We ran MACE-MPA-0 (machine-learned potential) on Ag4B2GaS8Sc (C2) and found that its formation energy is -0.52 eV/atom.

We ran LDA on AlAuS2 (P4_2/m) (remark: doubtful: it relaxed to a cell whose proportions differ from the given one's by over 8%) and found that its lowest optical phonon at the zone centre (negative if imaginary) is 45.52 cm⁻¹.

We ran HSE06+D3(BJ) on C6H8N3S5Re (P-1) and found that its volume is 13.6 Å³/atom.

When AuCuPd2Sn4 (P-3m1) is calculated with r²SCAN, the volume is 20.3 Å³/atom.

When Fe13Ge3 (Pm-3m) (+0.75% uniaxial strain along [110]) is calculated with r²SCAN, the volume is 12.0 Å³/atom.

We ran LDA on MnSn2 (P4/mmm) (remark: not the ground state) and found that its volume is 20.9 Å³/atom. In experiments on MnSn2 (I4/mcm), the volume is 20.13 Å³/atom (diffraction).

We ran LDA on AgCo4Fe (Pmm2) and found that its net magnetic moment is 1.46 μB/atom.

We ran MACE-MPA-0 (machine-learned potential) on Cu2Ga2Sr (P4/nmm) (remark: without LO-TO splitting) and found that its highest zone-center phonon frequency is 175 cm-1.

We ran r²SCAN on Hg3Mg3Se4Te2 (P3m1) (at 3 GPa) and found that its change in volume is -5.717 %.

When AlB2-type B2Mg is calculated with MGGAC, the reflectance at 589 nm is 47.26 %, the extinction coefficient at 589 nm is 1.857, the refractive index at 193 nm is 2.223 and the extinction coefficient at 193 nm is 1.464.

We ran GGA-PBEsol on BrF6Na (R-3m) and found that its lowest optical phonon at the zone centre (negative if imaginary) is -68.77 cm⁻¹, its mean electronic relative permittivity is 2.550, its long-wavelength refractive index (mean over directions) is 1.597 and its birefringence (extraordinary less ordinary index) is 0.064.

When In2SSe2 (Cc) is calculated with GGA-PBEsol (remark: without LO-TO splitting), the highest zone-center phonon frequency is 334 cm-1.

When La2Ti2HfZrPt4 (C222) is calculated with rev-vdW-DF2, the density of states within about 0.2 eV of the Fermi level is 0.801 states/eV per atom.

When BGaN2 (P3m1) is calculated with GGA-PBEsol (remark: without LO-TO splitting), the highest zone-center phonon frequency is 1050 cm-1.

We ran vdW-DF3-opt2 on Ba2CdO6Se (Fm-3m) and found that its shear modulus (Hill average) is 63.45 GPa, its Young's modulus (Hill average) is 161.9 GPa, its elastic constant C11 is 202.6 GPa, its elastic constant C12 is 79.58 GPa, its elastic constant C44 is 64.79 GPa and its Poisson's ratio (Hill average) is 0.276.

We ran vdW-DF on CuIrNbRu (Pmmm) (+1.2% (001) biaxial strain) and found that its calculated band gap is 0.00 eV.

We ran HSE06+D3(BJ) on HfSSe (C2/m) (at 6 GPa) and found that its calculated smallest direct gap is 0.923 eV.

When A15 IrTi3 (uniaxial [001] strain of +2%) is calculated with LDA, the volume is 14.9 Å³/atom. Experiment gives unstrained IrTi3 (Pm-3n) a volume of 15.71 Å³/atom (diffraction).

We ran HLE16 on Br6GeMn2 (P-31c) and found that its net magnetic moment is 1.11 μB/atom.

We ran sX-LDA on Mg8S5Se2Te (P3m1) and found that its calculated band gap is 1.48 eV.

We ran PET-MAD-S 1.6 (machine-learned potential) on GeS5Sr4 (I4/m) and found that its bulk modulus is 53 GPa.

We ran r²SCAN on Mo3W4 (R-3m) (under biaxial strain of +2.4% in the (0001) plane, other dimensions fixed) and found that its density of states within about 0.2 eV of the Fermi level is 0.469 states/eV per atom, its energy relative to the unstrained cell is 36.41 meV/atom and its mean in-plane stress, positive in tension is 14.53 GPa.

We ran MS-B86bl on HgPbSe6Sn4 (C2/m) and found that its volume is 27.2 Å³/atom.

We ran LDA on Co4PbSc5 (P4/mmm) and found that its net magnetic moment is 0.00 μB/atom.